First-principles data

* Sr2PdO4 (space group Pbam), (010) surface, 4.9 Å film: HSE06 calculated smallest direct gap 2.230 eV
* YFe2BSi (space group I4mm), (100) surface, 5.6 Å film: r2SCAN (remark: doubtful) spin polarisation near the Fermi level 31.16 %
* TaCoCuAl (space group F-43m), manganese-for-cobalt substitution, 1 in 8: r2SCAN (remark: doubtful) substitution energy 0.60 eV
* Ir3Zn2 (space group R-3m): SOGGA density of states within about 0.2 eV of the Fermi level 0.634 states/eV per atom
* CaIrGaAl (space group R3m), (11-20) surface, 12.8 Å film: r2SCAN+SOC work function 4.09 eV
* K2MgGeSe4 (space group I-42m), (001) surface, 10.0 Å film: r2SCAN calculated smallest direct gap 0.815 eV
* La2Y2Sn2O (space group I4/mmm): SCAN+rVV10 density of states within about 0.4 eV of the Fermi level 0.762 states/eV per atom
* CoGa2 (space group Fddd), (010) surface, 8.7 Å film: AM05 (remark: doubtful: it includes the strain energy of another functional's geometry) surface energy 1.55 J/m2
* Ca3TaNb3N8 (space group R-3m), neutral tantalum on the niobium site, 30-atom cell, from the pure elements: r2SCAN formation energy -0.36 eV
* AuGa (space group Pnma), (110) surface, 9.3 Å film: SG4 work function 4.26 eV
* Zn4SSe3 (space group P3m1), neutral selenium vacancy defect (site 3 of 3), 32-atom cell, from the pure elements: r2SCAN+D3(BJ) formation energy 4.01 eV
* SrAl4O7 (space group C2/c), Te substituting for Al (site 1 of 2), 1 in 8: HSE06 (remark: doubtful: the result may have an error that comes from the set-up or the analysis) largest spin moment on one atom 0.193 μB
* ZrTiS2Se2 (space group P2/m), ultrathin sheet, 2 layers: r2SCAN+rVV10 electron affinity 5.74 eV
* TaCoNi (space group I4mm): PET-OMat-S (machine-learned potential) (remark: without LO-TO splitting) highest zone-center phonon 235 cm-1
* Li4CuNCl2 (space group Immm): PBEsol formation energy -1.08 eV/atom
* TiWO3 (space group C2/m), (100) surface, 5.2 Å film: HSE06 density of states within about 0.2 eV of the Fermi level 0.324 states/eV per atom
* Sc2Ni6Si (space group C2/m), (001) surface, 10.7 Å film: r2SCAN mean distance to the nearest neighbour 2.343 Å, distance between the film's outermost nuclei 8.747 Å, shortest distance between two atoms 2.220 Å
* Fe7Ni2 (space group P-3m1), (0001) surface, 21.9 Å film: r2SCAN density of states within about 0.2 eV of the Fermi level 0.657 states/eV per atom, spin polarisation near the Fermi level -60.78 %, largest spin moment on one atom 3.037 μB
* Ca2Cu4AlGe3 (space group C222), Co substituting for Cu (site 2 of 3), 1 in 12: HSE06 substitution energy -0.24 eV
* Fe (space group Fm-3m), (111) surface, 5.9 Å film: optB86b-vdW+SOC (remark: doubtful) work function 5.35 eV [expt.: Fe (Im-3m): work function = 4.81 eV ((111) face)]
* TaPt2SSe5 (space group P3m1), neutral selenium vacancy defect (site 5 of 5), 36-atom cell: r2SCAN+D3(BJ) mean outward shift of the defect site's first shell of neighbours 0.025 Å, largest shift of a host atom 0.077 Å
* RaO (space group Fm-3m), (110) surface, 16.0 Å film: PBEsol ionization potential 2.52 eV
* Ti8Al (space group I4/mmm), (001) surface, 5.9 Å film: HSE06 work function 3.80 eV
* Cs2TeO3 (space group P3), Bi substituting for Te, 1 in 6: r2SCAN lattice constant a 6.828 Å, lattice constant c 7.973 Å, mean distance from the doped site to its 3 nearest neighbours 2.019 Å, change in volume per atom 0.697 %